{"formula": "Ca5Ge3O", "sg": "Fmmm, #69", "case": "substitutional Ga on the Ge site (site 3 of 3), substituted fraction x = 1/12", "xc": "DFT (PBEsol)", "substitution energy [eV]": 0.4}
{"formula": "Ti3Ir2NiGa3 (10-10)", "sg": "P-62m, #189", "case": "18.4 Å thick layer", "xc": "hybrid DFT (HSE06)", "computed band gap [eV]": 0.0}
{"formula": "ZrS3", "sg": "P21/m", "xc": "LAK", "computed band gap [eV]": 1.7, "experimental value": "optical gap = 2.0 eV (rounded literature value)"}
{"formula": "Sn2Si3C2Ge3", "sg": "I-4m2, #119", "xc": "DFT (PBEsol)", "energy of formation [eV/atom]": 0.4}
{"formula": "NdGa6", "sg": "P4/nbm, #125", "xc": "DFT (PBEsol)", "density of states within about 0.4 eV of the Fermi level [states/eV per atom]": 1.037, "spin polarisation near the Fermi level [%]": 73.35, "largest spin moment on one atom [μB]": 3.085}
{"formula": "YCuOSe", "sg": "P4/nmm, #129", "xc": "DFT (PBEsol)", "bulk modulus [GPa]": 93}
{"formula": "NbSi4C5", "sg": "I-4m2, #119", "case": "neutral C on the Si site (site 2 of 2), 50-atom supercell", "xc": "DFT (r2SCAN)", "mean outward shift of the defect site's first shell of neighbours [Å]": -0.262, "largest shift of a host atom [Å]": 0.358}
{"formula": "Cd6SeTe5", "sg": "R3", "case": "Al substituting for Cd (site 4 of 4), 1 in 12", "xc": "DFT (r2SCAN)", "computed widest gap near the Fermi level [eV]": 1.014, "computed gap between filled and empty levels [eV]": 0.000}
{"formula": "kagome KV3Sb5", "case": "substitutional As on the Sb site (3-fold site), substituted fraction x = 1/15", "xc": "DFT (r2SCAN)", "lattice constant a [Å]": 5.443, "lattice constant c [Å]": 9.175, "mean distance from the doped site to its 3 nearest neighbours [Å]": 2.538, "change in volume per atom [%]": -0.949}
{"formula": "CrCoGe", "sg": "Cmcm, #63", "xc": "PET-OMat-S (machine-learned potential)", "volume [Å³/atom]": 12, "experimental value": "CrCoGe (P63/mmc): volume = 12.43 Å³/atom (300 K, diffraction)"}
{"formula": "CsRbOsO4 (1 0 0)", "sg": "I-4, #82", "case": "16.6 Å thick layer", "xc": "hybrid DFT (HSE06)", "computed smallest direct gap [eV]": 2.322}
{"formula": "SnSi5C2Ge4", "sg": "P3m1", "case": "neutral Ge vacancy (site 3 of 4), 36-atom cell", "xc": "AM05", "density of states within about 0.4 eV of the Fermi level [states/eV per atom]": 0.190}
{"formula": "Ba2AgSbO6", "sg": "I4/m, #87", "xc": "DFT (PBEsol)", "remark": "without LO-TO splitting", "top optical phonon [cm-1]": 655}
{"formula": "HfZrCrMn3", "sg": "R3m, #160", "xc": "TM", "remark": "doubtful", "net moment [μB/atom]": 0.4}
{"formula": "ZnTiO3 (1 0 0)", "sg": "P-1, #2", "case": "9.9 Å thick layer", "xc": "DFT (r2SCAN)", "ionization energy [eV]": 6.8}
{"formula": "NbAl4", "sg": "Cm, #8", "xc": "DFT (PBEsol)", "energy of formation [eV/atom]": -0.2}